DFT results

OFR2 run on HfAgGa2 (space group P4/mmm, tetragonal) finished: average volume per atom = 17 Å³/atom
r2SCAN meta-GGA run on In5Sb3Te3 (space group Pmm2, orthorhombic) finished: calculated VBM–CBM gap = 0.3 eV
r²SCAN+D3(BJ) run on HfS2 (space group P63mc) finished: average volume per atom = 23 Å³/atom
DFT (PBEsol) run on Ti2AuNiAl2 (space group P-6m2) finished: average volume per atom = 15 Å³/atom
DFT (PBEsol) run on VTl2F4 (space group I4/mmm) (remark: without LO-TO splitting) finished: ω_max(Γ) = 464 1/cm
SevenNet-0 (machine-learned potential) run on AgZn2GaO4 (space group I-42m, tetragonal) (remark: without LO-TO splitting) finished: ω_max(Γ) = 601 1/cm
rev-vdW-DF2 run on CaAg3Ga2 (space group Cmmm), -2% biaxial strain in the (001) plane (remark: doubtful) finished: E(ε) − E(0) = 6.091 meV/atom
DFT-LDA run on Cd4S2SeTe (space group I-42m, tetragonal) finished: ΔHf = -0.5 eV per atom
DFT (PBEsol) run on In2AsSb (space group R-3m, rhombohedral) finished: second-order elastic constant C13 = 51.55 GPa, second-order elastic constant C33 = 86.48 GPa, second-order elastic constant C44 = 36.73 GPa, Poisson's ratio (Hill) = 0.332, longitudinal sound velocity vl (polycrystalline) = 3.652 km/s, polycrystalline shear wave velocity = 1.832 km/s
DFT (PBEsol) run on MgLi2SiTe4 (space group I-42m), +2% uniaxial strain along [100], other dimensions held finished: total (electronic + ionic) dielectric constant = 9
DFT (PBEsol) run on Ga2AlPAs2 (space group I-4m2), +1.6% biaxial strain in the (001) plane finished: E(ε) − E(0) = 3.870 meV/atom, avg. in-plane stress (+ = tension) = 1.813 GPa
RS-DDH run on Zn2SnS4 (space group I-4, tetragonal) finished: calculated VBM–CBM gap = 2.8 eV
N12 run on RbK2TaSe4 (space group I-42m) finished: average volume per atom = 38 Å³/atom
r2SCAN meta-GGA run on Cu3Sn4 (space group C2/m, monoclinic), shear strain of +3.38% between the [100] and [010] directions finished: density of states within about 0.2 eV of the Fermi energy = 0.343 states/eV per atom, E(ε) − E(0) = 2.366 meV/atom, tangential stress = 1.082 GPa
rVV10 run on Sb4Se3 (space group R-3m), +2% uniaxial strain along [1-100], other dimensions held finished: softest optical mode frequency at q = 0 (negative if unstable) = 23.49 1/cm
r2SCAN meta-GGA run on HfNb3C4 (space group Pm-3m, cubic) finished: density ρ = 9.106 g/cm3, average nearest-neighbor distance ⟨dNN⟩ = 2.258 Å, length of lattice vector a = 4.517 Å, mean distance d_avg of the 6 nearest atoms from the Hf site = 2.258 Å
HSE06 hybrid DFT run on SrPtGa (space group P-6m2, hexagonal) finished: calculated VBM–CBM gap = 0.0 eV
DFT (PBEsol) run on MgZn4SeTe4 (space group Imm2), +2.4% uniaxial strain along [001] finished: average volume per atom = 28 Å³/atom
DFT (PBEsol) run on RbKCu2Se2 (space group P-3m1, trigonal) finished: second-order elastic constant C33 = 48.81 GPa, second-order elastic constant C44 = 17.24 GPa, Poisson's ratio (Hill) = 0.245, longitudinal sound velocity vl (polycrystalline) = 3.949 km/s, polycrystalline shear wave velocity = 2.295 km/s, elastic-constant Debye temperature TD = 261.0 K
MACE-MPA-0 (machine-learned potential) run on Ta3Pt (space group Pm-3n) finished: average volume per atom = 17 Å³/atom
RS-DDH run on GaAl3N4 (space group P-43m, cubic) finished: calculated VBM–CBM gap = 5.0 eV [experiment: Al0.75Ga0.25N (alloy, wurtzite, P63mc): band gap = 5.25 eV (film, 300 K, deep-UV photoluminescence)]
DFT (PBEsol) run on NbTi2Mo3 (space group Amm2, orthorhombic) finished: average volume per atom = 16 Å³/atom
DFT (PBEsol) run on TiNbGe2Si2 (space group F222, orthorhombic) finished: average volume per atom = 15 Å³/atom
r²SCAN+SOC run on TiVGe4 (space group F222, orthorhombic) finished: ΔHf = -0.2 eV per atom